First-principles data

Q: What does PET-MAD-S 1.6 (machine-learned potential) give for orthorhombic TaNbO5 [Pmc21]?
A: The volume is 17.9 Å³/atom.

Task: estimate the PET-MAD-S 1.6+D3(BJ) (machine-learned potential) result for WMoSSe3 [Pmn21] (+0.5% biaxial strain in the (010) plane).
Answer: volume 20.2 Å³/atom

Task: estimate the RPBE result for B2 TiRu [Pm-3m].
Answer: volume 14.9 Å³/atom
As measured, TiRu (Pm-3m) has a volume of 14.47 Å³/atom (diffraction).

Q: What does r2SCAN give for 3C-carborundum [F-43m]?
A: The volume is 10.4 Å³/atom.
When SiC (F-43m) is measured, the volume is 10.35 Å³/atom (diffraction).

Task: estimate the PBE result for CuAl2-type Zr2Ni (biaxially strained by +1% in the (001) plane).
Answer: volume 18.6 Å³/atom
In the lab, unstrained Zr2Ni (I4/mcm) shows a volume of 18.47 Å³/atom (diffraction).

Task: estimate the r2SCAN result for ScBa2Cu3O7 [Pmmm].
Answer: volume 12.8 Å³/atom

Q: What does SevenNet-l3i5 (machine-learned potential) give for hexagonal RuCu [P-6m2]?
A: The volume is 13.4 Å³/atom.

Task: estimate the PBEsol result for tetragonal CaIn2Si2 [P4mm] (biaxially strained by +1% in the (001) plane).
Answer: volume 27.4 Å³/atom

Task: estimate the MACE-MPA-0 (machine-learned potential) result for hexagonal Ta3SnS6 [P63/mcm].
Answer: volume 21.6 Å³/atom

Q: What does r2SCAN give for monoclinic CrTi2VC4 [C2/m]?
A: The volume is 9.3 Å³/atom.

Task: estimate the r2SCAN result for orthorhombic BaSrHf2O6 [Imm2].
Answer: volume 14.0 Å³/atom

Q: What does GFN1-xTB (tight binding) give for trigonal NbSi5C6 [P3m1] (biaxially strained by -1.6% in the (0001) plane)?
A: The volume is 11.4 Å³/atom.

Task: estimate the PET-OMat-S+D3(BJ) (machine-learned potential) result for trigonal Pb2SiGeN4 [P3m1].
Answer: volume 15.6 Å³/atom

Task: estimate the PET-OMat-S+D3(BJ) (machine-learned potential) result for triclinic CHfSiO6 [P1] (biaxially strained by +3% in the (100) plane).
Answer: volume 12.5 Å³/atom

Q: What does optB88-vdW give for orthorhombic silicon dioxide (SiO2) [Pccn] (biaxially strained by +3% in the (100) plane)?
A: The volume is 14.2 Å³/atom.
In the lab, unstrained SiO2 (P3121) shows a volume of 12.58 Å³/atom (diffraction).

Q: What does GFN1-xTB (tight binding) give for Ga6P5As [Cm]?
A: The volume is 23.8 Å³/atom.

Task: estimate the PET-MAD-S 1.6 (machine-learned potential) result for Mg3ZnSeTe3 [R3m].
Answer: volume 30.5 Å³/atom

Q: What does LDA give for GaAlSb2 [P-4m2]?
A: The volume is 28.0 Å³/atom.

Task: estimate the PBEsol result for monoclinic Al6N3PAs2 [Cm].
Answer: volume 15.2 Å³/atom

Task: estimate the PBE result for rhombohedral Cd2Zn5S6Se [R3m].
Answer: volume 22.2 Å³/atom

Task: estimate the PBEsol result for tetragonal strontium magnesium tungstate (Sr2MgWO6) [I4/m] (biaxially strained by -1% in the (001) plane).
Answer: volume 12.3 Å³/atom

Task: estimate the PET-OMat-S (machine-learned potential) result for orthorhombic PtSb4 [Ccce].
Answer: volume 25.6 Å³/atom

Q: What does PET-OMat-S (machine-learned potential) give for MoV4N5 [R-3m] (at 8 GPa)?
A: The volume is 8.8 Å³/atom.

Q: What does PET-OMat-S+D3(BJ) (machine-learned potential) give for BaNb2V2O11 [R-3m]?
A: The volume is 16.2 Å³/atom.